Computed values

ScZnInO4 [R3m], -0.8% uniaxial strain along [11-20] / PBE0 / calculated minimum direct band gap 4.213 eV
rock-salt titanium mononitride [Fm-3m, cubic], +1.5% (001) biaxial strain / PBE / cell volume per atom 9.8 A^3/atom [expt.: unstrained TiN (Fm-3m): volume = 9.51 Å³/atom (diffraction)]
Ge3HfTi2O9 [P4mm, tetragonal] / PBE / density 5.218 g/cm3 / avg. NN distance rNN 1.960 angstrom / length of lattice vector a 3.819 angstrom / Ge-site bond length averaged over the 4 nearest neighbours 2.238 angstrom
TiGe (titanium germanide) [P6_3/mmc, hexagonal], at the lattice parameters of SnGe / r2SCAN (remark: without LO-TO splitting) / maximum zone-center phonon frequency (no LO-TO splitting) 191 1/cm
CoPd2NiGe4 (cobalt palladium nickel germanide) [Pm, monoclinic], pressure: 9 GPa / LDA / length of lattice vector a 5.442 angstrom / b-axis length 3.330 angstrom / unit-cell edge length c 5.895 angstrom / density 9.652 g/cm3 / avg. NN distance rNN 2.339 angstrom / minimum first-shell coordination distance d_min of Co 2.324 angstrom
indium monosulfide (InS), 2D form, uniaxial Δa/a0 = +2.4% at fixed transverse dimensions, with a the shortest lattice vector / PBEsol (remark: doubtful) / directional harmonic mean hole mass ⟨1/mh*⟩⁻¹ 3.512 m0
YInN2 (yttrium indium nitride) [P4/mmm, tetragonal] / PBEsol / cell volume per atom 13.8 A^3/atom
Ag4PdNiSn2 intermetallic [Pm, monoclinic], +1% (001) biaxial strain / PBEsol / longest Sn–X distance (X = first-shell neighbor) 3.103 angstrom / strain perpendicular to the (001) plane -1.269 %